First-principles data

Formula, Symmetry, System, Theory, Average volume per atom [Å3/atom], lab value
MoP, P-6m2, +0.8% uniaxial strain along [1-100], rVV10, 15, unstrained MoP (P-6m2): volume = 14.35 Å³/atom (diffraction)
ScAlN2, R3m, -2% biaxial strain in the (11-20) plane, DFT (PBEsol), 12, -
TiHfMoC3, Imm2, -, r2SCAN+SOC, 11, -
TaV3Zn2C2, P3m1, -, HISS, 12, -
Zr2SnS2Se4, P3m1, -, r2SCAN+D3(BJ), 25, -
LaAgPt2Al2, Cccm, -, DFT (r2SCAN), 19, -
WTi2C3, Amm2, -, DFT (PBEsol), 10, -
Ir3Sn2Pb, R32, -, N12, 20, -
HfMoTi2Si4, Pm, -, PET-OMat-S (machine-learned potential), 15, -
ordered Hf0.5Ti0.5C, Pmmn, -, AM05, 11, -
VSi5C6, P3m1, -, PET-OMat-S (machine-learned potential), 11, -
Sc2ZrRu3Si3, Amm2, -, LAK, 16, -